Calculated properties

According to r²SCAN+rVV10, hexagonal close-packed titanium has an atomic volume of 17.2 Å³/atom. In experiments on it, the volume is 17.66 Å³/atom (diffraction).
At the PBEsol level, vanadium (V) (Im-3m) shows an atomic volume of 12.9 Å³/atom. In the lab, it shows a volume of 13.88 Å³/atom (diffraction).
At the BLYP level, rhombohedral bismuth selenide (R-3m) (remark: it relaxed far from the starting structure) shows an atomic volume of 48.4 Å³/atom. Experimentally, it has a volume of 28.38 Å³/atom (diffraction).
According to PBE0, Ge1 In2 Li2 Se6 (Cc) has an atomic volume of 26.6 Å³/atom. Experiment gives Ge1 In2 Li2 Se6 (Cc) a volume of 25.68 Å³/atom (296 K, diffraction).
According to optB86b-vdW, D023 zirconium trialuminide (I4/mmm) has an atomic volume of 17.3 Å³/atom. Measurements on it find a volume of 17.26 Å³/atom (diffraction).
According to PBE+D3, KSi2P3 (C2/c) has an atomic volume of 22.0 Å³/atom. As measured, it has a volume of 22.44 Å³/atom (296 K, diffraction).
At the PBE0 level, CsCl-type ammonium chloride (P-43m) shows an atomic volume of 9.6 Å³/atom.
According to HSE06+D3, sigma-Ta2Al (P42/mnm) has an atomic volume of 16.3 Å³/atom.